DFT results

crystal  space group  system  measured  functional  result
alpha-sodium aluminate  -  -  -  PET-OMAD-S (machine-learned potential)  atomic volume 10 Å³/atom
AuAg2Cd  P-3m1  on the lattice of AuAg2In  -  DFT (PBEsol)  mean density of states in a window of roughly ±0.2 eV centred on E_F 0.304 states/eV per atom; average Fermi velocity 10.36 10⁵ m/s; unscreened plasma energy averaged over polarisation directions 7.613 eV; free-carrier plasma energy in the ab plane 7.506 eV; c-axis Drude plasma frequency 7.821 eV; ⟨ρλ⟩ (orientational average) 10.68 10⁻¹⁶ Ω m²
thallium indium disulfide-III  -  -  -  PET-OMat-S (machine-learned potential)  relative energy E_rel (reference: R-3m structure) 0.01 meV per atom
Li5Zn2  R-3m  -  -  PW91  mean density of states in a window of roughly ±0.2 eV centred on E_F 0.434 states/eV per atom
rutile-type silica  -  -  a = 4.179, c = 2.665 Å (stishovite, 298 K, X-ray diffraction), density = 4.28 g/cm³ (stishovite, calculated from X-ray cell)  DFT (PBEsol)  a 4.194 Å; lattice parameter c 2.683 Å; mass per unit volume 4.228 g/cm³; mean nearest-neighbour distance 1.768 Å; shortest Si–X distance (X any atom) 1.768 Å
HfSiC2  P3m1  at 4 GPa  -  AM05  atomic volume 13 Å³/atom
beta-diplatinum silicide  -  -  -  DFT (PBE)  mean density of states in a window of roughly ±0.2 eV centred on E_F 0.218 states/eV per atom
silver  -  at 10 GPa  Ag (Fm-3m) at ambient pressure: plasma energy = 8.81 eV  DFT-LDA  mean density of states in a window of roughly ±0.2 eV centred on E_F 0.251 states/eV per atom; average Fermi velocity 14.52 10⁵ m/s; unscreened plasma energy averaged over polarisation directions 9.485 eV; ⟨ρλ⟩ (orientational average) 8.014 10⁻¹⁶ Ω m²
NaNCS  R3m  -  NaNCS (Pnma): volume = 19.36 Å³/atom (diffraction)  PET-OMAD-S (machine-learned potential)  atomic volume 20 Å³/atom
LuAuGe  P63mc  at 8 GPa  LuAuGe (P63mc) at ambient pressure: volume = 19.68 Å³/atom (diffraction)  MACE-MPA-0 (machine-learned potential)  atomic volume 19 Å³/atom
wurtzite boron phosphide  P63mc  at 16 GPa  BP (F-43m) at ambient pressure: volume = 11.77 Å³/atom (diffraction)  GFN1-xTB (tight binding)  atomic volume 11 Å³/atom
V2TaNbC4  P4/mmm  -  -  DFT (r2SCAN)  single-crystal elastic constant C33 670.4 GPa; single-crystal elastic constant C44 187.9 GPa; VRH Poisson's ratio 0.220; aggregate compressional wave velocity V_P 8.367 km/s; shear sound speed (polycrystalline) 5.013 km/s; Debye temperature from elastic constants 761.5 K